compound; space group; case; functional; remark; result; experiment
rhombohedral Mo2SSeTe2; R3m; -; HSE06; -; calculated minimum vertical band gap 1.192 eV; -
CaPtO3; Cmcm; -; HSE03; -; calculated energy band gap 2.7 eV; -
trigonal DyNi2O6; P-31m; -; HISS; -; magnetization M 0.7 μB per atom; -
rhombohedral AlGeTe2; R-3m; -; PBEsol; -; lowest zone-centre optic mode frequency (negative when imaginary) 78.94 1/cm; -
tetragonal BaScSe2F; P4/mmm; -; PET-MAD-S 1.6 (machine-learned potential); -; "G_VRH 40.81 GPa; E_Hill 100.3 GPa; elastic stiffness constant C11 123.4 GPa; elastic stiffness constant C12 31.43 GPa; elastic stiffness constant C13 23.87 GPa; elastic stiffness constant C33 151.5 GPa"; -
trigonal CaPbSeO6; P312; -; PBEsol; -; "elastic stiffness constant C33 107.2 GPa; elastic stiffness constant C44 37.07 GPa; Poisson's ratio (Voigt–Reuss–Hill average) 0.303; longitudinal sound speed in the polycrystalline material 5.136 km/s; aggregate shear-wave velocity VS 2.730 km/s; elastic-constant Debye temperature TD 384.5 K"; -
orthorhombic indium antimony telluride; Immm; -; r2SCAN; -; lowest zone-centre optic mode frequency (negative when imaginary) 49.27 1/cm; -
rhombohedral CdMn2SnO6; R3; on the lattice of ZnMn2SnO6; PET-OMat-S (machine-learned potential); -; lowest zone-centre optic mode frequency (negative when imaginary) 118.4 1/cm; -
hexagonal zirconium(IV) sulfide; P63mc; -; PET-OMat-S+D3(BJ) (machine-learned potential); without LO-TO splitting; top zone-centre optical mode 346 1/cm; ZrS2 (P-3m1): highest zone-centre phonon 335 cm⁻¹ (Raman at room temperature)
tetragonal LaInOSe2; P4/nmm; -; DSH; -; calculated energy band gap 1.8 eV; -
tetragonal Hf2GaBi3; P-4m2; -4.5% biaxial strain in the (001) plane, other dimensions held; r2SCAN; -; "density of states N(E) averaged over approximately EF ± 0.2 eV 0.347 states/eV per atom; ΔE vs. the undeformed cell 71.32 meV per atom; average of the two in-plane principal stresses (tension taken as positive) -11.88 GPa"; -
orthorhombic MgCd2ZnSe4; Amm2; -; PBEsol; doubtful; "average ε∞ 6.884; isotropic average of the lattice thermal conductivity tensor at 300 K 5.580 W m-1 K-1; average lattice thermal conductivity of the isotopically pure crystal at 300 K 5.699 W m-1 K-1; directionally averaged long-wavelength refractive index 2.624"; -